Computed values

When CrN (Fm-3m) is measured, the Young's modulus is 400 GPa (B1-NaCl). When CrN (Fm-3m) is measured, the C11 is 540 GPa (film, X-ray diffraction strain analysis of a polycrystalline coating) and the Poisson's ratio is 0.22 (film). We ran MACE-MPA-0 (machine-learned potential) on rock salt CrN [Fm-3m] (remark: not the ground state) and found that its Voigt–Reuss–Hill shear modulus is 37.54 GPa, its VRH Young's modulus is 103.7 GPa, its elastic stiffness c11 is 320.0 GPa, its elastic stiffness c12 is 58.12 GPa, its elastic stiffness c44 is 10.39 GPa and its Poisson's ratio νH in the Hill approximation is 0.381.

We ran MACE-MPA-0 (machine-learned potential) on monoclinic Bi4PO4Cl [C2/m] (-1% (001) biaxial strain) and found that its elastic strain energy is 1.292 meV atom⁻¹ and its mean in-plane stress σ∥ (positive = tensile) is -1.043 GPa.

We ran LDA on CuAu-ordered Ga2PAs and found that its Voigt–Reuss–Hill shear modulus is 50.91 GPa, its VRH Young's modulus is 126.4 GPa, its elastic stiffness c11 is 158.7 GPa, its elastic stiffness c12 is 28.33 GPa and its elastic stiffness c13 is 57.47 GPa.

When trigonal HfMoN2 [P-3m1] is calculated with SevenNet-l3i5 (machine-learned potential), the E_form is -0.9 eV per atom.

As measured, PdTe2 (P-3m1) has a volume of 23.90 Å³/atom (113 K, diffraction). When trigonal PdTe2 [P-3m1] is calculated with r2SCAN, the mean atomic volume is 25 Å³ per atom.

We ran PBEsol on trigonal GeSiCSn [P3m1] and found that its E_form is 0.4 eV per atom.

We ran PBE+D3 on trigonal SnSi5C6 [P3m1] and found that its directionally averaged hole effective mass (harmonic mean) is 0.618 mₑ.

When tetragonal Rb3Fe2F7 [I4/mmm] is calculated with PBE+U, the E_form is -2.8 eV per atom.

Measurements on unstrained HfSiO4 (amorphous) find a band gap of 6.0 eV. When HfSiO4 [P4/mmm] (on the lattice of HfVO4) is calculated with LDA, the calculated energy band gap is 0.0 eV.

When orthorhombic SrCa [Pmma] is calculated with PBEsol, the mean atomic volume is 46 Å³ per atom.

We ran MACE-MPA-0 (machine-learned potential) on cubic ScGe2TaO6 [Fm-3m] (remark: without LO-TO splitting) and found that its highest optical phonon frequency at Γ is 864 cm⁻¹.

As measured, GaSe (P63/mmc) has a band gap of 2.09 eV (hexagonal). We ran GW (G0W0 from PBE) on 2H β-GaSe and found that its calculated energy band gap is 1.6 eV.

When hexagonal IrCu [P-6m2] (+0.75% (0001) biaxial strain) is calculated with PET-OMat-S (machine-learned potential), the elastic strain energy is 2.346 meV atom⁻¹ and the mean in-plane stress σ∥ (positive = tensile) is 3.596 GPa.

As measured, Sc2O3 (cubic, Ia-3) has a shear modulus of 90 GPa (293 K) and a Young's modulus of 220 GPa (293 K). We ran PET-OMat-S+D3(BJ) (machine-learned potential) on trigonal Sc2O3 [P-3m1] (remark: doubtful: the cell is unstable against strain in DFT) and found that its Voigt–Reuss–Hill shear modulus is 38.64 GPa, its VRH Young's modulus is 108.1 GPa, its elastic stiffness c11 is 290.3 GPa, its elastic stiffness c12 is 167.2 GPa, its elastic stiffness c13 is 129.2 GPa and its elastic stiffness c33 is 207.8 GPa.

When MnSnTa2O8 [C2/m] (spins ferromagnetic) is calculated with HSE06, the largest single-site spin moment (m_max) is 4.561 μB.

We ran LDA on IrRhPd2 [C2/m] (-3% uniaxial strain along [001], other dimensions held) and found that its calculated energy band gap is 0.0 eV.

We ran LDA on rhombohedral GaSbTe3 [R3m] and found that its E_form is -0.1 eV per atom.

When orthorhombic Al2In2BiAs2Sb [Pmm2] is calculated with PBE+D3, the mean atomic volume is 30 Å³ per atom.

When Nd2HgSiO6 [P4/mmm] is calculated with PBEsol, the magnetic moment per atom is 0.7 μB per atom.

Measurements on CsYCdSe3 (Cmcm) find an optical gap of 2.54 eV (for light along the 11.1 Å axis, at an unstated temperature, by optical absorption, on a single crystal). When orthorhombic CsYCdSe3 [Cmcm] (+2% (010) biaxial strain) is calculated with PBEsol, the calculated energy band gap is 2.0 eV.

We ran PET-MAD-S 1.6+D3(BJ) (machine-learned potential) on trigonal LiSbS2 [P-3m1] and found that its mean atomic volume is 20 Å³ per atom.

When wurtzite AlAs [P63mc] (+1.5% [1-100] uniaxial strain) is calculated with LDA, the elastic strain energy is 1.656 meV atom⁻¹ and the uniaxial stress (tension positive) is 1.630 GPa.

We ran SCAN on monoclinic HfZrAs2P2 [Pm] (+1.2% [100] uniaxial strain) and found that its D(E) averaged from about 0.4 eV below to about 0.4 eV above EF is 0.146 states/eV per atom.

We ran r2SCAN on monoclinic NaCrOF3 [P21] and found that its largest single-site spin moment (m_max) is 2.290 μB.